formula, space group, case, method, remark, result, lab value
orthorhombic α-cuprous thiocyanate, -, r2SCAN-optimized structure, "r2SCAN with independent particles and HSE06's gap, where absorption reaches 1 per μm", "by direct transitions alone, 0.25 eV above the indirect gap", computed optical band gap energy 3.92 eV, CuSCN (phase not stated): band gap = 3.5 eV
tetraindium tritelluride (In4Te3), Pnnm, structure relaxed with r2SCAN+rVV10, G0W0 from r2SCAN, -, computed direct gap Eg^dir 0.57 eV, "band gap = 0.48 eV (In4Se3 type, orthorhombic, direct)"
yellow indium monochloride, -, -, rVV10, -, lattice parameter a 12.375 Å, "a = 12.373 Å (β (yellow, cubic))"
alpha-AlCe3, -, -, BEEF-vdW, -, m_spin(Ce) 0.98 μ_B, -
iridium disulphide (IrS2), Pnma, -, RPBE, -, ΔEf -0.30 eV per atom, formation enthalpy = -33 kcal/mol (298 K)
spinel-type potassium cadmium cyanide, -, -, rVV10, -, incompressibility 19 GPa, -
erbium trichloride (ErCl3), C2/m, -, SCAN, -, lattice parameter a 6.791 Å; b lattice parameter 11.695 Å; length of lattice vector c 6.486 Å; β 109.37 degrees, -
lead hexaferrite (PbFe12O19), P63/mmc, -, r2SCAN, -, ΔEf -1.65 eV per atom, -
α-Sn2Hg3K2S8, -, -, r2SCAN+rVV10, -, computed direct gap Eg^dir 2.23 eV, -
CeS, Fm-3m, -, rVV10, -, aggregate shear modulus 48.3 GPa; Young's modulus (isotropic average) 119 GPa; polycrystalline Poisson's ratio ν 0.228; elastic constant C11 206 GPa; elastic constant C12 6.0 GPa; elastic constant C13 6.0 GPa, -
α-calcium silicon nitride, -, r2SCAN-optimized structure, CAM-B3LYP, -, computed direct gap Eg^dir 7.85 eV, "optical gap = 4.16 eV (orthorhombic, approximate value, diffuse reflection spectrum)"
B2 CoAl, Pm-3m, -, HSE06+D3, -, aggregate shear modulus 149 GPa; Young's modulus (isotropic average) 329 GPa; polycrystalline Poisson's ratio ν 0.103; elastic constant C11 302 GPa; elastic constant C12 56.6 GPa; elastic constant C13 56.6 GPa, Young's modulus = 300 GPa
chalcopyrite silver gallium ditelluride, -, -, revPBE, -, lattice parameter a 6.483 Å; length of lattice vector c 12.424 Å, "a = 6.288, c = 11.94 Å"
rhombohedral chromic bromide, -, -, optB88-vdW, -, cell volume per atom 26.7 Å^3/atom, volume = 25.74 Å³/atom (diffraction)
δ-aluminium oxide hydroxide, Pmn21, -, revPBE+D3, -, incompressibility 167 GPa, "bulk modulus = 152 GPa (powder, static compression)"
BaV2O6·H2O, P212121, -, HSE06, -, aggregate shear modulus 16.4 GPa; Young's modulus (isotropic average) 41.2 GPa; polycrystalline Poisson's ratio ν 0.257; elastic constant C11 58.0 GPa; elastic constant C12 23.9 GPa; elastic constant C13 18.6 GPa, -